1. Co2B [I4/mcm]: r²SCAN largest site-resolved magnetic moment 1.43 μ_B, magnitude of the spin polarisation P at the Fermi energy 47 %, energy of the lowest non-ferromagnetic order relative to the ferromagnetic state 46 meV per magnetic atom [experiment: ordered moment 0.8 μB (tetragonal CuAl2-type, for Co)]
2. CaPb2TeO6 [P21/c]: r²SCAN calculated Eg 3.57 eV
3. Y2MgGa2 [P4/mbm], (201) face: r²SCAN work function φ 3.75 eV
4. BaAl2 [Imma], (011) face: RPBE dissociative adsorption barrier of gas-phase NH3 (RPBE) 0.60 eV, RPBE energy barrier for NH3 dissociation from the molecularly adsorbed state 1.01 eV, NH3 dissociation TS energy (RPBE) 0.60 eV, RPBE E_ads(NH3, molecular) -0.41 eV, RPBE dissociative adsorption energy of NH3 (adjacent fragments) -0.28 eV
5. ordered Hg0.5Zn0.5O [R-3m], (01-12) face: DD-RSH-CAM, with the vacuum from r²SCAN+rVV10 ionisation energy (DD-RSH-CAM) 7.04 eV, E_vac − E_CBM (DD-RSH-CAM) 4.03 eV
6. Mg2ZnI6 [P-31m], (10-12) surface: r²SCAN+rVV10 surface energy per unit area 0.17 J/m²
7. ordered Rb0.8K0.2F [I4/m]: HSE calculated min. direct gap 7.75 eV
8. TlScO2 [R-3m]: HSE calculated Eg 1.45 eV